We ran MS-PBEl on BaLaMn2S5 (P4/mmm, tetragonal) (remark: not the ground state) and found that its density of states within about 0.4 eV of the Fermi energy is 0.148 states/eV per atom, its spin polarization near the Fermi level is 97.34 % and its largest local spin magnetic moment μ_spin is 4.108 μ_B. When the (110) surface of CrIr5 (P4/mmm, tetragonal) (film 5.7 angstroms in thickness) is calculated with DFT-PBEsol (remark: doubtful), the magnetic moment is 0.13 μB per atom. As measured, Sr2InSbO6 (P21/c) has an optical gap of 4.0 eV (roughly, leaving aside a weak absorption at lower energies, at room temperature, by diffuse reflectance, on a powder). We ran DFT-HSE06 on a neutral In-on-Sb antisite in Sr2InSbO6 (P21/c) (40-atom cell) and found that its calculated widest DOS gap near the Fermi level E_F is 2.835 eV, its calculated E_gap (HOMO-LUMO) is 0.399 eV, its total spin moment m_s of the cell is 2 μ_B and its largest local spin magnetic moment μ_spin is 0.260 μ_B. When a neutral Sb vacancy (site 2 of 3) in Ga3AsSb2 (Pmm2) (24-atom cell) is calculated with DFT-PBEsol (remark: doubtful), the total spin moment m_s of the cell is 0.181 μ_B and the largest local spin magnetic moment μ_spin is 0.017 μ_B.